Computed values

With LDA, we obtain for SbAlSe2Te (space group No. 160) a computed direct band gap of 0.465 eV.
With PBE, we obtain for h-ScN (space group P63/mmc) a lowest optical phonon frequency at Γ (imaginary shown as negative) of 225.4 cm⁻¹.
Calculations on Sn4SSeTe2 (space group No. 6) (+0.8% isotropic strain within the (001) plane) with PW91 yield a computed direct band gap of 0.827 eV.
With PBEsol, we obtain for Zr2MoN3 (space group No. 164) (uniaxial ε_[0001] = -2.4%, ε⊥ = 0) a mean density of states in a window of roughly ±0.2 eV centred on EF of 0.502 states/eV per atom, a strain energy of 9.124 meV atom⁻¹ and a σ (uniaxial, tension positive) of -10.71 GPa.
Calculations on hexagonal Mg2Ni ((10-10) in-plane biaxial strain of +1.5%, no out-of-plane cell relaxation) with MACE-MPA-0 (machine-learned potential) yield a strain energy of 3.510 meV atom⁻¹ and an average in-plane stress (tensile positive) of 2.094 GPa.
Calculations on TaMn3Zn4 (space group No. 65) (-1.5% isotropic strain within the (100) plane) with PBEsol yield a unit cell dimension a of 7.408 Å, a cell length b of 10.77 Å, a lattice parameter c of 2.684 Å, a density of 9.422 g/cm^3, a mean nearest-neighbour distance of 2.577 Å and a shortest Ta–X distance (X in the first shell) of 2.576 Å.
Calculations on Sc3Mn3Ge2Si (space group No. 189) with PBE yield a net spin moment of 0.69 Bohr magnetons per atom.
Calculations on Li2HfWO6 (space group No. 146) with SevenNet-0 (machine-learned potential) yield a lowest optical phonon frequency at Γ (imaginary shown as negative) of 130.2 cm⁻¹.
Calculations on corundum-type Ti2O3 (space group No. 167) with SevenNet-l3i5 (machine-learned potential) yield a V/N of 10.6 Å^3/atom. In the lab, Ti2O3 (R-3c) shows a volume of 10.44 Å³/atom (diffraction).
With LDA, we obtain for 1T-TiSe2 (remark: without LO-TO splitting) a highest optical phonon frequency at Γ of 315 cm⁻¹.
With PBEsol, we obtain for grattarolaite (Fe3PO7) a net spin moment of 1.36 Bohr magnetons per atom.
With LDA, we obtain for Zr2S3Se (space group No. 156) a V/N of 21.8 Å^3/atom.
Calculations on WMoS4 (space group P-3m1) (+0.5% biaxial strain in the (0001) plane) with PBE+D3(BJ) yield a lowest optical phonon frequency at Γ (imaginary shown as negative) of 21.79 cm⁻¹, an average high-frequency dielectric constant of 12.26 and a directionally averaged long-wavelength refractive index of 3.502.
With PBE, we obtain for LaBiSc2O6 (space group No. 123) a V/N of 13.6 Å^3/atom.
With PBE, we obtain for Cd2AsCl (space group No. 160) (at a pressure of 2 GPa) a V/N of 28.8 Å^3/atom.
Calculations on Zn2Sc2AlGaO8 (space group Pm) with PBEsol yield an effective mass of electrons of 0.37 m0.
Calculations on Pb2AsTaO6 (space group No. 38) with PBEsol yield a computed direct band gap of 1.410 eV.
With PBEsol, we obtain for Pb2HfSnO6 (space group No. 25) a V/N of 13.9 Å^3/atom.
With CHGNet 0.3.0 (machine-learned potential), we obtain for WO3 (space group No. 221) (-1% isotropic strain within the (110) plane) a V/N of 14.3 Å^3/atom. In the lab, unstrained WO3 (P21/c) shows a volume of 13.22 Å³/atom (diffraction).
With PBE, we obtain for NbP (space group No. 109) (-2% isotropic strain within the (001) plane) a relative change in the (001) interplanar spacing of 2.052 %.
Calculations on SiGe3C4 (space group No. 215) ((111) in-plane biaxial strain of +3%, no out-of-plane cell relaxation) with PBEsol yield a lowest optical phonon frequency at Γ (imaginary shown as negative) of 205.7 cm⁻¹, an average high-frequency dielectric constant of 8.181 and a directionally averaged long-wavelength refractive index of 2.860.
Calculations on CdSn5O6 (space group Cm) (+1.5% uniaxial strain along [100]) with HSE06+D3(BJ) yield a computed energy gap of 0.90 eV.
Calculations on MgLu2O4 (space group No. 139) with PBEsol (remark: doubtful) yield a hole effective mass (harmonic mean over directions) of 1.310 m0.
With PBEsol, we obtain for cubic CdF2 ((001) in-plane biaxial strain of -3.6%, no out-of-plane cell relaxation) (remark: doubtful) a strain energy of 29.25 meV atom⁻¹.
With PBE, we obtain for GaCu2Zn (space group P4/mmm) an elastic constant C13 of 105.2 GPa, an elastic constant C33 of 112.3 GPa, an elastic constant C44 of 54.23 GPa, a Poisson's ratio (Hill) of 0.387, an aggregate compressional wave velocity VP of 4.198 km s⁻¹ and a shear sound speed (polycrystalline) of 1.804 km s⁻¹.
Calculations on Sr2ScReO6 (space group Fm-3m) (+1.5% biaxial strain in the (001) plane) with SevenNet-l3i5 (machine-learned potential) yield a strain energy of 5.415 meV atom⁻¹ and an average in-plane stress (tensile positive) of 4.267 GPa.
Calculations on NbReMo2S8 (space group No. 187) with GFN1-xTB (tight binding) (remark: doubtful: it relaxed to a cell whose proportions differ from the given one's by over 8%) yield a mean density of states in a window of roughly ±0.4 eV centred on EF of 0.410 states/eV per atom.
With SevenNet-0 (machine-learned potential), we obtain for AuPb2Sn2 (space group Aea2) (remark: doubtful: it relaxed to a cell whose proportions differ from the given one's by over 8%) a formation energy from the elements of -0.09 eV/atom.
With PBEsol, we obtain for a nanosheet of MgCdCl4 (+1.5% in-plane biaxial strain) an EA of 3.69 eV.
Calculations on Hg3SSeTe (space group No. 44) with LAK yield a mean density of states in a window of roughly ±0.2 eV centred on EF of 0.384 states/eV per atom.
With PBE, we obtain for AgCuGeS3 (space group No. 8) (lattice fixed to that of AgCuGeSe3) a mean nearest-neighbour distance of 2.390 Å and a ⟨d⟩ from the S site to its 4 NNs of 2.537 Å.
With PBE+D3(BJ), we obtain for SnGeCO (space group No. 156) (remark: doubtful) a lattice parameter c of 6.509 Å and a ⟨d⟩ from the Sn site to its 3 NNs of 2.335 Å.